First-principles data

NbO(AsO4) in P4/n, tetragonal was studied in HSE06 hybrid DFT, where its calculated smallest direct gap equals 5.35 eV, its calculated density equals 4.55 g/cm³ and its decomposition energy (negative if stable) equals 16 meV per atom. Within HSE06 hybrid DFT, Sr2La5Th5O18I3 in Cmcm is found to have a calculated smallest direct gap of 4.03 eV. Within HSE06 hybrid DFT, Ra2MgH2S2 in Pnma is found to have a calculated smallest direct gap of 3.69 eV, a calculated E_g^SOC of 3.67 eV, a calculated density of 5.18 g/cm³ and a decomposition energy (negative if stable) of 59 meV per atom. Within HSE06 hybrid DFT, KNbO2 in Cm, monoclinic is found to have a calculated smallest direct gap of 2.03 eV. Li3Al3SbAsTe2Br2 in Pmm2, orthorhombic was studied in HSE06 hybrid DFT, where its calculated smallest direct gap equals 1.91 eV. Within HSE06 hybrid DFT, Sr2ZnO3 in C2/c, monoclinic is found to have a calculated smallest direct gap of 4.16 eV and a calculated E_g^SOC of 4.16 eV. chalcopyrite AgAlTe2 was studied in HSE06 hybrid DFT, where its calculated smallest direct gap equals 2.12 eV and its calculated E_g^SOC equals 1.92 eV. When it is measured, the band gap is 2.27 eV (300 K, room-temperature measurement quoted from Tell et al.) and the band gap is 2.27 eV. Rb3HoO3 in C2/m, monoclinic was studied in HSE06 hybrid DFT (remark: 4f levels left out), where its calculated smallest direct gap equals 3.45 eV. Within HSE06 hybrid DFT, tetradymite-type Bi2Te2Se in R-3m, rhombohedral is found to have a calculated smallest direct gap of 0.56 eV and a calculated E_g^SOC of 0.30 eV. Experiment gives it a band gap of 0.3 eV. Within r2SCAN+rVV10, KY2CuSe4 in Cmcm, orthorhombic is found to have a calculated smallest direct gap of 1.20 eV. LiCu3Cd6Ga4S14 in C2 was studied in HSE06 hybrid DFT, where its calculated smallest direct gap equals 1.63 eV and its calculated E_g^SOC equals 1.62 eV. ordered Ge0.5Si0.5O2 in C2, monoclinic was studied in HSE06 hybrid DFT, where its calculated smallest direct gap equals 6.19 eV. MgO in P63/mmc was studied in HSE06 hybrid DFT, where its calculated smallest direct gap equals 5.69 eV, its calculated density equals 3.55 g/cm³ and its decomposition energy (negative if stable) equals 130 meV per atom. Experimentally, MgO (Fm-3m) has a band gap of 7.7 eV (direct, optical) and a density of 3.581 g/cm³. Within HSE06 hybrid DFT, Si3N4 in C2/m, monoclinic is found to have a calculated smallest direct gap of 4.62 eV. Experimentally, Si3N4 (c (cubic), Fd-3m) has a band gap of 4.8 eV. BaIr2P2 in P3_221, trigonal was studied in HSE06 hybrid DFT, where its calculated smallest direct gap equals 0.52 eV and its calculated E_g^SOC equals 0.37 eV. Within HSE06 hybrid DFT, 2H-LiNbSe2 is found to have a calculated smallest direct gap of 1.70 eV and a calculated E_g^SOC of 1.00 eV. Cu2MnGeSe4 in Pmn2_1, orthorhombic was studied in HSE06 hybrid DFT, where its calculated smallest direct gap equals 1.32 eV. In experiments on it, the band gap is 1.48 eV. PbSn2GeTe4 in R3m, rhombohedral was studied in HSE06 hybrid DFT, where its calculated smallest direct gap equals 0.69 eV and its calculated E_g^SOC equals 0.30 eV. AlSi3C3N in P3m1, trigonal was studied in HSE06 hybrid DFT, where its calculated smallest direct gap equals 4.58 eV, its calculated density equals 3.24 g/cm³ and its decomposition energy (negative if stable) equals 26 meV per atom. RbAu in Pm-3m, cubic was studied in HSE06 hybrid DFT, where its calculated smallest direct gap equals 1.62 eV. Within HSE06+D3, InNHF in Pca2_1, orthorhombic is found to have a calculated smallest direct gap of 2.28 eV and a calculated density of 5.56 g/cm³. CoSc2SbI2 in R3m, rhombohedral (spin polarisation off) was studied in r2SCAN+rVV10, where its calculated smallest direct gap equals 1.06 eV. Within HSE06 hybrid DFT, AgTaO3 in R-3 is found to have a calculated smallest direct gap of 3.95 eV and a calculated density of 8.09 g/cm³. Experimentally, AgTaO3 (perovskite type) has a density of 9.244 g/cm³ (X-ray cell volume). MgZn2Se3 in Cmc2_1, orthorhombic was studied in HSEsol, where its calculated smallest direct gap equals 2.82 eV, its calculated E_g^SOC equals 2.68 eV, its calculated density equals 4.61 g/cm³ and its decomposition energy (negative if stable) equals 18 meV per atom.